Calculated properties

Compound; Symmetry; measured; Theory; Remark; Formation energy from the elements [eV atom⁻¹]
marcasite-type copper diselenide; -; formation enthalpy = -43.1 kJ/mol, or -0.149 eV per atom (at 298 K, by calorimetry); DFT-PBEsol; -; -0.1
cobalt metatitanate (CoTiO3); R-3; formation enthalpy = -1207.5 kJ/mol (trigonal, 298 K); r2SCAN+rVV10; doubtful: it includes the strain energy of another functional's geometry; -2.5
Ca2Ti2O5S; Amm2; -; PW91; -; -3.0
Sr3P4; Fdd2; -; rSCAN; doubtful: it includes the strain energy of another functional's geometry; -1.1
SnGe; Pmna; -; DFT-PBEsol; -; 0.1
scheelite-type bismuth(III) arsenate; -; BiAsO4 (phase not stated): formation enthalpy = -795.21 kJ/mol (298.15 K); DFT-PBE; -; -1.2
Ba4Zn2Bi3Sb; Cm; -; PET-OMAD-S (machine-learned potential); -; -0.8
ZnMgGeO4; Imma; -; DFT-PBE; -; -1.9